Within LDA, Au substituting for Hg in Ba2Hg in I4/mmm (1 in 9) is found to have a DOS near EF (about ±0.4 eV) of 0.977 states/eV per atom.
Within HSE06, Mo substituting for V (site 2 of 4) in HfTa3V4C8 in Pm (1 in 8) is found to have a DOS near EF (about ±0.4 eV) of 0.313 states/eV per atom.
ordered Ba0.5Sr0.5Rh3Zn2 in P6/mmm was studied in HSE06, where its DOS near EF (about ±0.4 eV) equals 0.509 states/eV per atom, its G_VRH equals 51.69 GPa, its VRH-averaged elastic modulus E equals 135.0 GPa, its elastic tensor component C11 equals 170.3 GPa, its elastic tensor component C12 equals 80.29 GPa and its elastic tensor component C13 equals 83.19 GPa.
Within TM, a neutral Cr-site vacancy (6-fold site) in MgCr5S8 in I-4m2 (supercell size: 28 atoms) is found to have a DOS near EF (about ±0.4 eV) of 0.271 states/eV per atom, a spin polarization near EF of 99.10 %, a net spin magnetization integrated over the cell of 26 μB and a maximum site-projected spin moment of 3.201 μB.
Within HSE06, Al-site Pt in PdAl2 in Fm-3m (1/32 substitution) (remark: doubtful) is found to have a DOS near EF (about ±0.4 eV) of 0.310 states/eV per atom.
Within HSE06, neutral Si on the Mo site in VW2MoSi8 in P4/mmm (supercell size: 48 atoms) is found to have a DOS near EF (about ±0.4 eV) of 0.206 states/eV per atom.
Neutral Ag on the Zn site in Sc4Ag2ZnAl in R-3m (supercell size: 32 atoms) was studied in LDA, where its DOS near EF (about ±0.4 eV) equals 0.988 states/eV per atom.
YFe6Ga6 in Immm was studied in MS0, where its DOS near EF (about ±0.4 eV) equals 0.368 states/eV per atom, its spin polarization near EF equals -12.40 % and its maximum site-projected spin moment equals 1.967 μB. Experiment gives YFe6Ga6 (alloy, I4/mmm) an ordered moment of 1.68 μB (for Fe, 15 K, neutron powder diffraction).
A neutral interstitial Li atom in ordered Si3.5Ge1.5C2 in P1 (supercell size: 28 atoms) was studied in MS1, where its DOS near EF (about ±0.4 eV) equals 0.112 states/eV per atom.
Neutral Ta on the Nb site in Ta4NbCN4 in P3m1 (supercell size: 40 atoms) was studied in HSE06, where its DOS near EF (about ±0.4 eV) equals 0.237 states/eV per atom.
Within r2SCAN+rVV10, Te-site Br (site 1 of 4) in TaMoSe2Te2 in P3m1 (1/12 substitution) is found to have a DOS near EF (about ±0.4 eV) of 0.462 states/eV per atom and a spin polarization near EF of -7.78 %.
A neutral C-site vacancy in TiVCSi in Pmm2 (supercell size: 32 atoms) was studied in PBEsol, where its DOS near EF (about ±0.4 eV) equals 0.700 states/eV per atom.
As on a lattice site in body-centered cubic Au (1/32 substitution) was studied in r²SCAN, where its DOS near EF (about ±0.4 eV) equals 0.287 states/eV per atom.
Within rev-vdW-DF2, Co3PtAl4 in P4/mmm is found to have a DOS near EF (about ±0.4 eV) of 0.486 states/eV per atom.
Within MS0, NbW in P4/nmm is found to have a DOS near EF (about ±0.4 eV) of 0.638 states/eV per atom.
Within AM05, a neutral Al-site vacancy in Ni2ZnAl2 in P-3m1 (supercell size: 30 atoms) is found to have a DOS near EF (about ±0.4 eV) of 0.469 states/eV per atom.
Within GFN1-xTB (tight binding), ordered TiW0.5Mo0.5Se4 in Imm2 (remark: doubtful: it relaxed to a cell whose proportions differ from the given one's by over 8%) is found to have a DOS near EF (about ±0.4 eV) of 0.629 states/eV per atom.
Within r²SCAN, a neutral Al-site vacancy in D019 TiAl3 (supercell size: 48 atoms) is found to have a DOS near EF (about ±0.4 eV) of 0.495 states/eV per atom.
Re on a lattice site in fcc Ni (1/27 substitution) was studied in r2SCAN+rVV10, where its DOS near EF (about ±0.4 eV) equals 1.168 states/eV per atom, its spin polarization near EF equals -61.72 %, its net spin magnetization integrated over the cell equals 16.54 μB and its maximum site-projected spin moment equals 0.838 μB.
In-site Si (next to 4 As) in In4AlN2As3 in Cm (1/12 substitution) was studied in vdW-DF-cx, where its DOS near EF (about ±0.4 eV) equals 0.115 states/eV per atom.
Within OFR2, PdNiGe in P4/nmm is found to have a DOS near EF (about ±0.4 eV) of 0.225 states/eV per atom.
Within r²SCAN, a neutral Pd-site vacancy in Ca3Pd2Ag in P4/mmm (supercell size: 24 atoms) is found to have a DOS near EF (about ±0.4 eV) of 0.416 states/eV per atom.
A neutral vanadium-site vacancy (6-fold site) in V9W4 in R-3m (supercell size: 52 atoms) was studied in PBEsol, where its DOS near EF (about ±0.4 eV) equals 0.941 states/eV per atom.
Within r2SCAN-L, Ni2B in I4/mcm is found to have a DOS near EF (about ±0.4 eV) of 0.662 states/eV per atom.
Nb-site Ru in WC-type NbN in P-6m2 (1/18 substitution) was studied in PBEsol, where its DOS near EF (about ±0.4 eV) equals 0.183 states/eV per atom.
Within PBEsol+SOC, Fe-site Ru (site 1 of 5) in Mn2Fe9Co in P-6m2 (Ru doping level: 11.1%) (remark: not the ground state) is found to have a DOS near EF (about ±0.4 eV) of 1.577 states/eV per atom, a net spin magnetization integrated over the cell of 27.61 μB, a maximum site-projected spin moment of 2.989 μB and a magnitude of the largest atomic orbital magnetic moment of 0.085 μB.
Within LDA, a neutral Al-site vacancy (site 1 of 4) in ordered Sr0.75Ca0.25Al2 in P3m1 (supercell size: 36 atoms) is found to have a DOS near EF (about ±0.4 eV) of 0.508 states/eV per atom.
Ge substituting for Bi in MgAgBi in P4/nmm (1 in 8) was studied in HSE06, where its DOS near EF (about ±0.4 eV) equals 0.183 states/eV per atom.
Within r²SCAN, Fe-site Mn (site 1 of 3) in Fe3Co2Ni3 in P3m1 (Mn doping level: 8.33%) is found to have a DOS near EF (about ±0.4 eV) of 0.892 states/eV per atom, a spin polarization near EF of -72.14 %, a net spin magnetization integrated over the cell of 57.86 μB and a maximum site-projected spin moment of 3.484 μB.
A neutral interstitial H atom in Sn4S5 in I4/m (supercell size: 36 atoms) was studied in HSE06, where its DOS near EF (about ±0.4 eV) equals 0.305 states/eV per atom.
Al-site Nb in τ-MnAl (Nb doping level: 6.25%) was studied in PBEsol, where its DOS near EF (about ±0.4 eV) equals 0.635 states/eV per atom, its spin polarization near EF equals -44.13 %, its net spin magnetization integrated over the cell equals 34.2 μB and its maximum site-projected spin moment equals 2.278 μB.
Within r²SCAN, a neutral interstitial F atom in SnZnGe2O6 in R3 (supercell size: 40 atoms) is found to have a DOS near EF (about ±0.4 eV) of 0.042 states/eV per atom.